First-principles data

W3ReSe8 in P-6m2, at 3 GPa
functional: PBE+D3(BJ)
mean atomic volume: 19 Å3/atom

1T'-TaTe2 in C2/m, +2.4% biaxial strain in the (001) plane
functional: PBE+D3(BJ)
unit-cell parameter a: 14.84 Å
b-axis length: 3.692 Å
length of lattice vector c: 9.226 Å
mass density: 9.203 g/cc
⟨dNN⟩: 2.749 Å
minimum distance from Te to its nearest neighbors: 2.674 Å
expt.: TaTe2 (C2/m): a = 14.76, b = 3.63, c = 9.32 Å (X-ray diffraction at room temperature, on the paper's own axes); unstrained TaTe2 (monoclinic, C2/m): density = 9.4 g/cm³ (298 K)

10H-ZnS, +4.5% uniaxial strain along [0001]
functional: DFT-LDA
elastic strain energy: 14.70 meV/atom
uniaxial normal stress (compression negative): 5.608 GPa

Sn2CdSeTe2 in P3m1, trigonal
functional: GGA-PBEsol
mean atomic volume: 28 Å3/atom